Simulation summary

Ni6AuAg3In2 in P3m1, No. 156, Va_{In}^0 defect (13-fold site), 36-atom simulation cell | HSE06 | electronic density of states near the Fermi level (within about 0.4 eV): 0.490 states/eV per atom
Ti2WCu4Al in P21/m, No. 11, (010) face, thickness t = 8.3 Å | PBEsol | electronic density of states near the Fermi level (within about 0.2 eV): 0.713 states/eV per atom
Fe3Co4 in I4/mmm, No. 139, Va_{Co}^0 defect (14-fold site), 35-atom simulation cell | r²SCAN+rVV10 | electronic density of states near the Fermi level (within about 0.4 eV): 0.394 states/eV per atom | spin polarization near E_F: -34.42 % | total spin magnetic moment of the cell: 78.38 Bohr magnetons | largest atomic spin magnetic moment: 3.098 Bohr magnetons
Ba2N in R-3m, No. 166, (10-11) face, thickness t = 13.4 Å | PET-MAD-S 1.6 (machine-learned potential) | surface energy: 0.31 J/m^2
NbPdSi in Pnma, No. 62, (010) face, thickness t = 7.5 Å | rMS-RPBEl (remark: doubtful: it includes the strain energy of another functional's geometry) | surface energy: 2.40 J/m^2
HfZrAl4 in F-43m, No. 216, W_{Zr} defect, 1-in-4 replacement | HSE06 | electronic density of states near the Fermi level (within about 0.4 eV): 0.325 states/eV per atom
Ga2Al8P4Sb5As in C2, No. 5 | HSE06 | formation energy from the elements: -0.40 eV per atom
Li2MgZrS4 in P2/m, No. 10 | PBEsol | isotropic aggregate V_S: 3.466 km s⁻¹ | Debye temperature from elastic constants: 441.6 K
CeAgCd2 in Fm-3m, No. 225, (110) face, thickness t = 5.0 Å | r²SCAN+SOC (remark: doubtful: it includes the strain energy of another functional's geometry) | surface energy: 0.73 J/m^2
Ni3V2O8 in Cmce, No. 64, Cu_{Ni} defect (site 2 of 2), 1-in-6 replacement | vdW-DF-cx (remark: doubtful: the moment doesn't fit the electron count, so bands are partly filled on this k-mesh) | calculated largest energy gap near the Fermi level: 0.382 eV | calculated gap between the highest occupied and lowest unoccupied levels: 0.000 eV [experimental value: undoped Ni3V2O8 (Kagome staircase, commensurate antiferromagnetic state, Cmce): band gap = 2.35 eV (single crystal, 1.6 K, optical absorption)]
SrPS3 in P21/c, No. 14, Sn_{P} defect, doped with 25% tin | r²SCAN+rVV10 | total spin magnetic moment of the cell: 1 Bohr magnetons | largest atomic spin magnetic moment: 0.113 Bohr magnetons
CaBiO3 in P21/c, No. 14, (010) face, thickness t = 12.0 Å | PBEsol | ionisation energy: 5.52 eV